Calculated properties

rhombohedral AuCuO2 (R-3m) (at p = 8 GPa) was studied in PBEsol, where its theoretical electronic band gap equals 0.00 eV.

cubic SnPdCu2 (Fm-3m) was studied in TPSS, where its theoretical electronic band gap equals 0.00 eV.

monoclinic Si3GeO8 (C2) ([010]–[001] shear strain: +1.12%) was studied in PBE0@PBE, where its theoretical electronic band gap equals 7.51 eV.

monoclinic AlGa2PAs2 (Cm) was studied in r2SCAN, where its theoretical electronic band gap equals 1.77 eV.

Within SCAN, Cu3AsS4 (Pmn21) (-1.6% biaxial strain in the (001) plane) is found to have a theoretical electronic band gap of 0.23 eV. Experimentally, unstrained Cu3AsS4 (Pmn21) has a band gap of 1.28 eV (powder, diffuse reflectance absorption edge).

HgF (I4/mmm) was studied in rev-vdW-DF2, where its theoretical electronic band gap equals 1.37 eV.

rutile MoO2 (P42/mnm) (started as rutile) was studied in HSE06, where its theoretical electronic band gap equals 0.00 eV.

Within rev-vdW-DF2, hexagonal dipalladium silicide is found to have a theoretical electronic band gap of 0.00 eV. In the lab, it shows a band gap of 0 eV (a metal, no gap).

Within rev-vdW-DF2, MnPTe3 (C2/m) (-2% biaxial strain in the (001) plane) is found to have a theoretical electronic band gap of 0.00 eV.

Within rSCAN, hexagonal Pt5La (P6/mmm) ([1-100]–[11-20] shear strain: +5.4%) is found to have a theoretical electronic band gap of 0.00 eV. Experiment gives unstrained Pt5La (CaCu5 type, P6/mmm) a band gap of 0 eV (a metal, no gap).

Within PBE, a 2D sheet of SnZrS4 (uniaxial strain εyy = -1%, y in-plane and ⊥ shortest lattice vector) is found to have a theoretical electronic band gap of 0.35 eV.

cubic barium metatitanate was studied in HSE06, where its theoretical electronic band gap equals 3.18 eV. In the lab, it shows a band gap of 3.41 eV (thermal gap from high-temperature equilibrium conductivity (above 600 C), conductivity minimum vs PO2).